Within RPA+ on HSE06's orbitals, interstitial Mo diffusion in zinc-blende BAs (q = 0) (remark: In r2SCAN the search met a form with two or more host atoms on other elements' sites, 2.7 eV under the path's top; r2SCAN's value in the smaller cell, where this and the later corrections are taken, differs from the larger cell's by 0.26 eV; this method missed its lab check) is found to have a migration barrier (in all three dimensions) of 3.61 eV.
Within r²SCAN with HSE06 band edges, a missing B atom in BiBO3 [#14] is found to have a zero phonon line (electron capture at charge -1) of 2.85 eV, a relaxation energy (electron capture at charge -1) of 2.65 eV, a mean phonon energy (electron capture at charge -1) of 31 meV, a lower bound on the Huang Rhys factor (electron capture at charge -1) of 86.2 and a classical barrier to nonradiative capture (electron capture at charge -1) of 0.00 eV.
Ga on Si's site in alpha-quartz SiO2 [P3221] was studied in HSE06, where its transition level above valence band (+1/0) equals 0.15 eV, its transition level below conduction band (+1/0) equals 7.63 eV, its transition level above valence band (0/-1) equals 1.38 eV and its transition level below conduction band (0/-1) equals 6.40 eV.
the C2H3CuN4S(001) surface [#14] (terminated by a half-occupied layer of N over H, from the bulk band edges) was studied in HSE06, where its electron affinity equals 2.9 eV.
Within r²SCAN+U, Mn2TiO4 [P4322] is found to have a volume of 12 Å³ per atom. Measurements on it find a volume of 11.64 Å³/atom (diffraction).
An interstitial H atom in Pb2O3 [#148] (chemical potential limit: equilibrium with host decomposition phases) was studied in r²SCAN+rVV10 with HSE06 band edges (remark: further charges may be stable), where its formation energy with Fermi level at valence band top (charge +1) equals -0.46 eV and its formation energy with Fermi level at valence band top (charge -1) equals 2.74 eV.
the Ba2Cd2Sb3(111) surface [#12] (terminated by Ba over Cd, from the bulk band edges) was studied in r²SCAN+rVV10, where its ionization energy equals 3.0 eV.
Within PBE0, a defect pair of a Si-on-Hf antisite and a missing Hf atom in HfSiO4 [#141] (remark: Si_Hf–v_Hf(-4) may not be converged) is found to have a transition level above valence band (-2/-4) of 2.29 eV.
Within r²SCAN with HSE06 band edges, O replacing P in ordered In0.5Al0.5P [#122] (growth conditions giving the lowest defect formation energy) is found to have a formation energy with Fermi level at valence band top (charge +1) of 1.38 eV, a formation energy with Fermi level at valence band top (charge 0) of 2.73 eV, a formation energy with Fermi level at valence band top (charge -1) of 3.87 eV, a formation energy with Fermi level at valence band top (charge -2) of 6.51 eV and a formation energy with Fermi level at valence band top (charge -3) of 9.46 eV.
A missing P atom in K2LiAlP2 [#72] was studied in DD-RSH-CAM (remark: further charges may be stable), where its transition level above valence band (0/-1) equals 2.85 eV and its transition level below conduction band (0/-1) equals 0.26 eV.
Within r2SCAN, the Ti3VN4(210) surface [#221] (terminated by Ti2N2 over TiVN2) is found to have a work function of 2.9 eV.
A N-on-Si antisite in chalcopyrite BeSiN2 [#122] was studied in r²SCAN with HSE06 band edges, where its transition level above valence band (+1/0) equals 2.91 eV, its transition level below conduction band (+1/0) equals 1.96 eV, its transition level above valence band (0/-1) equals 3.77 eV and its transition level below conduction band (0/-1) equals 1.09 eV.